Computed values

## NaInO2 in R-3m, no. 166
HSE06 results
calculated band gap Eg: 3.60 eV
lab value: band gap = 3.9 eV (rhombohedral delafossite, powder, diffuse reflectance spectroscopy)

## tetragonal LaVO4, (100) slab
r2SCAN results
ΔE_ads of H2O: -0.74 eV

## Al2SiTe in C2/m
HSE06 results
calculated minimum direct band gap: 1.34 eV
bandgap calculated with spin–orbit coupling (SOC): 0.65 eV

## In6ReO12 in R-3, no. 148
r2SCAN results
remark: the magnetic order is undecided
maximum local moment m_max: 0.44 μ_B
saturation magnetisation μ_0M_s: 0.05 T
energy of the lowest non-ferromagnetic order relative to the ferromagnetic state: -1 meV per magnetic atom

## CsPbIBr2 in Pnma, no. 62
r2SCAN results
B0: 14 GPa

## Ba4VN4 in P-1, no. 2
HSE06 results
calculated minimum direct band gap: 0.47 eV
bandgap calculated with spin–orbit coupling (SOC): 0.37 eV

## CaCeReH6 in F-43m, no. 216
r2SCAN results
cell volume per atom: 11.1 Å^3/atom

## MoO(PO4) in Cc
r2SCAN+U results
cell volume per atom: 12.4 Å^3/atom
lab value: volume = 12.23 Å³/atom (300 K, diffraction)

## ZnGaAlS4 in I-4, no. 82
TASK results
calculated min. direct gap minus Eg (TASK mGGA): 0.29 eV

## NdPtAl3 in I4mm, no. 107
r2SCAN results
shear modulus of elasticity: 50 GPa
Young's modulus E: 130 GPa

## shandite-type Pd3Pb2S2
r2SCAN results
cell volume per atom: 20.8 Å^3/atom

## Sr2Mg12Pt7 in P-6, no. 174
r2SCAN results
B0: 75 GPa

## Y2Ni4Ga3 in Cmce, no. 64, (101) slab, no spin
r2SCAN results
work function: 4.07 eV

## ScAl(BO3)2 in R-3, no. 148
DD-RSH-CAM results
calculated bandgap difference (lowest direct − fundamental, DD-RSH-CAM): 0.37 eV

## MgZn4Se5 in I-4
r2SCAN+rVV10 results
cell volume per atom: 23.1 Å^3/atom

## Ti3GeO8 in C222, no. 21, Mo_{Ti}
r2SCAN, against HSE06's band edges results
donor level below the CBM: 0.87 eV
distance of the deepest charge transition level from the closer band edge: 1.29 eV

## BaP2 in P2_1/c, no. 14
r2SCAN+rVV10 results
shear modulus of elasticity: 24 GPa
Young's modulus E: 60 GPa

## YAl in Cmcm
PBEsol results
cell volume per atom: 23.9 Å^3/atom

## Cu6FeTiSe8 in P-42m, no. 111
r2SCAN results
cell volume per atom: 21.7 Å^3/atom

## Rb16Hg7ZnF32 in Pmmm, no. 47
r2SCAN0 results
density: 5.17 g/cc
signed distance to the hull of all other phases (positive above): 7 meV/atom

## AgZn2AlSe4 in I-4, no. 82
r2SCAN results
cell volume per atom: 23.6 Å^3/atom

## Fe2NiB in I-4, (110) surface, slab: large
learned potential, on a structure that it relaxed and DFT didn't results
machine-learning force field (MLFF) adsorption energy ΔE_ads of H at a geometry relaxed only with the MLFF: -0.63 eV
machine-learning force field (MLFF) adsorption energy ΔE_ads of S at a geometry relaxed only with the MLFF: -2.33 eV
adsorption energy of H relative to that of S from a machine-learned potential, on a structure relaxed with that potential rather than DFT: 1.70 eV

## La4Hf3O12 in R-3, no. 148
r2SCAN results
cell volume per atom: 13.7 Å^3/atom

## PbCu2S2 in Pnma, (010) surface
r2SCAN+rVV10 results
γ_surf: 0.58 J m-2

## Zr4N in Cmce, no. 64, dilute-limit Cr incorporation
PBEsol results
Cr solution energy E_sol: 1.70 eV
heat of solution of chromium at its solubility limit: 1.76 eV
lattice volume change per dissolved chromium atom: -8.9 Å3

## CaO3 in Aea2, no. 41, Ag_{Ca}
r2SCAN, against HSE06's band edges results
donor level below the CBM: 4.16 eV
acceptor transition level relative to the valence band maximum: 1.40 eV
distance of the deepest charge transition level from the closer band edge: 2.31 eV

## PuSi in Pnma, no. 62
r2SCAN results
magnetization M: 2.96 Bohr magnetons per atom
lab value: saturation moment per atom = 0.165 μB (saturation magnetisation)

## MgZn2-type ZrTc2
r2SCAN results
cell volume per atom: 17.0 Å^3/atom
lab value: volume = 17.01 Å³/atom (diffraction)

## NiFeV4O12 in C2, no. 5
r2SCAN+U results
B0: 67 GPa

## Hf5O2 in C2/c, (22-1) surface
r2SCAN+rVV10 results
work function: 3.91 eV

## InWO2 in R-3m
r2SCAN results
shear modulus of elasticity: 44 GPa
Young's modulus E: 116 GPa

## Zr2Ti3Si4 in P2_1/c, no. 14, (11-1) slab
r2SCAN results
γ_surf: 2.35 J m-2